{"compound": "C2H10AlB5N2O10", "space_group": "Pc", "method": "HSE06", "calculated lowest direct bandgap [eV]": 7.20, "calculated band gap with SOC [eV]": 7.20}
{"compound": "calcium bismuth zinc oxide Ca2BiZnO5", "space_group": "Cmc2_1", "method": "HSE06", "calculated lowest direct bandgap [eV]": 1.27, "calculated band gap with SOC [eV]": 0.90}
{"compound": "Ac2IF5", "space_group": "Immm", "method": "r²SCAN", "calculated lowest direct bandgap [eV]": 5.33, "calculated band gap with SOC [eV]": 5.14}
{"compound": "C13H15NO3", "space_group": "P-1", "method": "r²SCAN+rVV10", "calculated lowest direct bandgap [eV]": 3.43}
{"compound": "CsNdCr2O8", "space_group": "P2/c", "method": "HSE06", "remark": "4f levels left out", "calculated lowest direct bandgap [eV]": 4.39}
{"compound": "UBrCl2", "space_group": "Cmcm", "method": "HSE06", "calculated lowest direct bandgap [eV]": 2.41}
{"compound": "Rb4SnGeTe6", "space_group": "P1", "method": "r²SCAN+rVV10", "calculated lowest direct bandgap [eV]": 1.35, "calculated band gap with SOC [eV]": 1.07}
{"compound": "potassium thallium vanadium chloride KTlVCl4", "space_group": "I4mm", "method": "HSE06", "calculated lowest direct bandgap [eV]": 3.82, "calculated band gap with SOC [eV]": 3.56}
{"compound": "strontium gallium protactinium oxide Sr2GaPaO6", "space_group": "P2_1/c", "method": "HSE06", "calculated lowest direct bandgap [eV]": 5.20, "calculated band gap with SOC [eV]": 4.92, "calculated minimum direct band gap with spin-orbit coupling [eV]": 4.96}
{"compound": "gallium iridium chloride GaIrCl6", "space_group": "C2", "method": "HSE06", "calculated lowest direct bandgap [eV]": 3.81, "calculated band gap with SOC [eV]": 3.70, "calculated minimum direct band gap with spin-orbit coupling [eV]": 3.73}
{"compound": "calcium thulium bismuth oxide Ca2TmBiO6", "space_group": "R3", "method": "HSE06", "remark": "4f levels left out", "calculated lowest direct bandgap [eV]": 3.90, "calculated band gap with SOC [eV]": 3.74, "calculated minimum direct band gap with spin-orbit coupling [eV]": 3.91}
{"compound": "C5H11CuN3O3", "space_group": "P-1", "method": "HSE06", "calculated lowest direct bandgap [eV]": 4.47}
{"compound": "lithium indium aluminum fluoride Li2InAlF6", "space_group": "Imm2", "method": "r²SCAN", "calculated lowest direct bandgap [eV]": 4.58}
{"compound": "ScH2Cl3", "space_group": "P6_3/mmc", "method": "HSE06", "calculated lowest direct bandgap [eV]": 3.94, "calculated band gap with SOC [eV]": 3.94}
{"compound": "Li2In2GeSe6", "space_group": "Cc", "method": "HSE06", "calculated lowest direct bandgap [eV]": 2.16, "calculated band gap with SOC [eV]": 2.11, "observed": "band gap 2.3 eV, band gap 2.3 eV (powder)"}
{"compound": "strontium copper fluoride SrCu2F6", "space_group": "C2/m", "method": "HSE06", "calculated lowest direct bandgap [eV]": 4.90}